Q: What does MACE-MPA-0 (machine-learned potential) give for Ti₂CSi [R3̄m] (+1.5% biaxial strain in the (10-10) plane, other dimensions held)?
A: The strain energy is 6.343 meV atom⁻¹ and the ⟨σ_∥⟩ (tension positive) is 5.009 GPa.

Q: What does PBE+D3(BJ) give for TaNbW₂S₈ [Pmm2] (+3% biaxial strain in the (010) plane) (remark: doubtful)?
A: The N(E) within ~0.4 eV of E_F is 0.401 states/eV per atom.

Task: estimate the LAK result for ScTi₄TaGa₈ [C2/m] (-3% uniaxial strain along [001]).
Answer: N(E) within ~0.4 eV of E_F 0.583 states/eV per atom

Q: What does HSE06 give for ZrTiO4 [I-4m2] (+2% biaxial strain in the (001) plane)?
A: The calculated band gap is 3.64 eV.
In the lab, unstrained ZrTiO4 (alloy, Pbcn) shows a band gap of 3.65 eV (diffuse reflectance at room temperature).

Task: estimate the PBEsol result for geikielite (MgTiO3) [R-3].
Answer: static dielectric constant 18.8
Measurements on it find a static permittivity of 17.

Q: What does optB88-vdW give for 1T-HfSe₂ (+3% biaxial strain in the (0001) plane, other dimensions held)?
A: The strain energy is 18.66 meV atom⁻¹ and the ⟨σ_∥⟩ (tension positive) is 3.711 GPa.

Q: What does LDA give for Sn4C3Ge [P3m1] (at 4 GPa)?
A: The volume per atom is 17.7 A^3/atom.

Q: What does PBEsol give for Zn2SeTe [P3m1] (-3.6% uniaxial strain along [0001])?
A: The calculated band gap is 0.59 eV.
Experiment gives unstrained ZnSe0.5Te0.5 (alloy, F-43m) a band gap of 2.12 eV.

Q: What does MS2 give for Sr2PdTeO6 [I4/m]?
A: The calculated band gap is 1.20 eV.

Task: estimate the PBE result for MgZnO2 [I41/amd] (-0.5% uniaxial strain along [100]).
Answer: calculated E_g^dir 3.180 eV
As measured, MgZnO2 (alloy, P63mc) has a band gap of 4.5 eV (film).

Q: What does PBEsol give for MgB2TiO6 [R-3] (remark: without LO-TO splitting)?
A: The highest-frequency Γ mode without LO–TO splitting is 1204 cm-1.

Q: What does PBE+D3(BJ) give for CdO [Pmn2₁] (on the lattice of SnO) (remark: doubtful)?
A: The N(E) within ~0.4 eV of E_F is 0.085 states/eV per atom.

Task: estimate the PBE+D3(BJ) result for MoN [P6₃/mmc].
Answer: crystal density 9.250 g/cm^3, mean nearest-neighbor separation 2.150 angstrom, a-axis length 2.835 angstrom, lattice parameter c 11.35 angstrom and closest interatomic contact involving molybdenum 2.134 angstrom
As measured, MoN (phase not stated) has a density of 9180 kg/m³.

Task: estimate the r2SCAN result for HfSiO₄ [I4̄m2] (remark: doubtful: it includes the strain energy of another functional's geometry).
Answer: ΔE_f -3.21 eV atom⁻¹
Experimentally, HfSiO4 (I41/amd) has a formation enthalpy of -2050 kJ/mol, or -3.542 eV/atom (powder, 298 K, drop solution calorimetry).

Q: What does PBEsol give for Mg₂CdZn₂O₅ [R3m] (-3% uniaxial strain along [0001])?
A: The volume per atom is 12.5 A^3/atom.

Task: estimate the PBE result for Cs₂LiGaCl₆ [R3̄m].
Answer: conduction-band effective mass 0.81 mₑ

Task: estimate the MACE-MPA-0+D3(BJ) (machine-learned potential) result for Hg₃S₂Te [C2] (P1 order with 13% unlike pairs).
Answer: polycrystalline shear wave velocity 1.211 km s⁻¹ and Θ_D (elastic) 135.2 K

Task: estimate the PBE result for La2RuAlO6 [I4/m] (+2.4% uniaxial strain along [001]).
Answer: calculated band gap 0.00 eV

Q: What does PBEsol give for LaAlP2 [P3m1]?
A: The hole eff. mass (directional harmonic avg.) is 0.471 mₑ.

Task: estimate the r²SCAN+rVV10 result for dyscrasite (Ag₃Sb) [Pmm2] (-1% uniaxial strain along [001]).
Answer: volume per atom 19.4 A^3/atom
Experimentally, unstrained Ag3Sb (Pmm2) has a volume of 18.93 Å³/atom (diffraction).

Task: estimate the PBE result for CoPdSi₂ [P2₁].
Answer: d_min(Pd–first shell) 2.448 angstrom and longest Pd–X distance (X = first-shell neighbor) 2.884 angstrom

Task: estimate the optB88-vdW result for CdSn3O4 [P4mm].
Answer: calculated E_g^dir 1.386 eV

Task: estimate the LDA result for TiMo [Cmmm] (remark: without LO-TO splitting).
Answer: highest-frequency Γ mode without LO–TO splitting 240 cm-1

Task: estimate the PBE result for Ru3PtPdSi5 [P4mm].
Answer: ΔE_f -0.45 eV atom⁻¹

Task: estimate the PET-OMat-S (machine-learned potential) result for CsCuSnN2 [P-4m2] (remark: without LO-TO splitting).
Answer: highest-frequency Γ mode without LO–TO splitting 383 cm-1

Q: What does LDA give for TiO2 [P3121] (-0.5% uniaxial strain along [0001])?
A: The calculated band gap is 3.22 eV.
Experiment gives unstrained TiO2 (anatase, I41/amd) a band gap of 3.2 eV.

Task: estimate the LDA result for YScInN3 [Imm2].
Answer: calculated band gap 1.10 eV

Task: estimate the PBE result for Ca₃Co₆NiB₂ [R3̄m].
Answer: largest atomic spin magnetic moment 0.830 Bohr magnetons

Q: What does PBEsol give for LaYAl2O6 [I-42m] (+1.6% uniaxial strain along [100])?
A: The lattice parameter c is 7.509 angstrom, the crystal density is 5.951 g/cm^3, the mean nearest-neighbor separation is 1.994 angstrom, the d_min(Y–first shell) is 2.329 angstrom, the longest Y–X distance (X = first-shell neighbor) is 2.673 angstrom and the average Poisson strain is -0.343 %.

Q: What does PET-MAD-S 1.6 (machine-learned potential) give for Hf₂Pt₃Se₁₀ [P3̄m1] (remark: doubtful: it includes the strain energy of another functional's geometry)?
A: The ΔE_f is -0.87 eV atom⁻¹.

Q: What does PBE+D3(BJ) give for TiSn₃S₄Se₄ [P3m1] (-0.75% biaxial strain in the (0001) plane)?
A: The strain energy is 1.218 meV atom⁻¹ and the ⟨σ_∥⟩ (tension positive) is -1.066 GPa.

Task: estimate the MACE-MPA-0 (machine-learned potential) result for Ti4Si3Ge [P2/m] (at 15 GPa).
Answer: volume per atom 13.4 A^3/atom